DFT results

DFT-PBEsol gives TaAlBa2O6 (#123) (+1% biaxial strain in the (100) plane) a volume of 13 Å³/atom.
PET-OMat-S (machine-learned potential) gives Mn (#225) a volume of 11 Å³/atom. Experiment gives Mn (I-43m) a volume of 12.21 Å³/atom (298 K, diffraction).
PET-OMat-S+D3(BJ) (machine-learned potential) gives Zn3SSe2 (#156) a volume of 22 Å³/atom.
PET-OMAD-S (machine-learned potential) predicts that Ga5InN6 (#8) (+1% uniaxial strain along [001]) has a volume of 12 Å³/atom.
DFT-PBE gives LaSrCuTeO6 (#216) a volume of 13 Å³/atom.
rSCAN gives Ni3Pt2Co3 (#115) (+0.8% biaxial strain in the (001) plane) a volume of 12 Å³/atom.
MACE-MPA-0 (machine-learned potential) gives MnV3Zr2 (#166) a volume of 16 Å³/atom.
DFT-PBEsol predicts that TiGe (#194) has a volume of 21 Å³/atom.
revTPSS predicts that AlMoTaTi (#216) has a volume of 16 Å³/atom.
PET-OMat-S (machine-learned potential) predicts that Nb2CSi (R-3m) has a volume of 14 Å³/atom.
DFT-PBE gives TiO2 (Fd-3m) (at 1.5 GPa) a volume of 24 Å³/atom. In experiments on TiO2 (P42/mnm) at ambient pressure, the volume is 10.41 Å³/atom (diffraction).
PBE+rVV10L gives MoSTe (#160) (+3% biaxial strain in the (0001) plane) a volume of 22 Å³/atom.
DFT-PBEsol gives WTiO5 (#6) (+2% biaxial strain in the (001) plane) a volume of 12 Å³/atom.
PBE+D3(BJ) predicts that Cd2SeSO8 (#38) has a volume of 14 Å³/atom.
DFT-PBEsol predicts that CuCo (#187) has a volume of 11 Å³/atom.
PET-OMat-S (machine-learned potential) predicts that Zr3CN (#161) (+1% biaxial strain in the (0001) plane) has a volume of 15 Å³/atom.